Calculated properties

We ran PBE on kyawthuite (BiSbO4) and found that its high-frequency dielectric constant is 5.54.

When demicheleite-(Br) (BiSBr) is calculated with HSE06+D3, the lattice constant a is 8.033 Å, the lattice parameter b is 4.015 Å and the c lattice constant is 9.615 Å. In experiments on it, a = 8.155, b = 4.064, c = 9.86 Å (powder X-ray diffraction, on the paper's own axes).

When mixed-valence perovskite AuCsCl3 is calculated with RPBE, the calculated minimum direct band gap is 1.26 eV.

We ran LAK on InSb2Se4Br (C2/m) and found that its lattice constant a is 21.763 Å, its lattice parameter b is 4.089 Å, its c lattice constant is 12.514 Å and its β angle is 118.44 degrees. Experiment gives it a = 20.772, b = 4.002, c = 11.939 Å (293 K, X-ray diffraction, on the paper's own axes).

We ran r2SCAN+D3 on half-Heusler NiDySb and found that its lattice constant a is 6.273 Å. As measured, it has a = 6.298 Å (MgAgAs type (half-Heusler)).

When SmCrO3 (Pnma) is calculated with revTPSS, the lattice constant a is 5.531 Å, the lattice parameter b is 7.639 Å and the c lattice constant is 5.337 Å. As measured, it has a = 3.812 Å (perovskite, cubic or pseudocubic perovskite cell, on the paper's own axes).

We ran AM05 on Cu2Sc (I4/mmm) and found that its ΔHf is -0.23 eV per atom.

We ran MS2 on CaAl4O7 (C2/c) and found that its calculated bandgap energy is 4.45 eV.

We ran HSE06+D3 on NaV2O4 (C2/c) and found that its ΔHf is -2.46 eV per atom.

We ran SCAN on sillenite TiBi12O20 and found that its lattice constant a is 10.177 Å. As measured, it has a = 10.176 Å (γ, bcc sillenite).

We ran HSE06+D3 on LaPt (Cmcm) and found that its ΔHf is -1.22 eV per atom. In experiments on it, the formation enthalpy is -199 kJ/mol (298 K, high temperature calorimetry).

When szomolnokite (FeSO4·H2O) (C2/c) is calculated with HSE06+D3 (remark: D3 may have made this false), the volume is 10.0 Å³ per atom. In the lab, it shows a volume of 10.12 Å³/atom (193 K, diffraction).

When cubic ZrBaO3 (Pm-3m) is calculated with vdW-DF3-opt2, the elastic stiffness constant C33 is 317 GPa, the elastic stiffness constant C44 is 86.8 GPa and the elastic stiffness constant C66 is 86.8 GPa.

When ZrCl3 (P63/mcm) is calculated with HSE06+D3, the lattice constant a is 6.264 Å and the c lattice constant is 6.028 Å. As measured, ZrCl3 (P63/mcm) has a = 6.38 Å (β-TiCl3 type, X-ray diffraction).

We ran r2SCAN on cubic SnMg2 and found that its static εr is 22.1. In experiments on it, the static permittivity is 23.75.

We ran PBEsol on NaSmP2S6 (P21/c) and found that its volume is 21.5 Å³ per atom. Measurements on NaSmP2S6 (P21/c) find a volume of 21.80 Å³/atom (diffraction).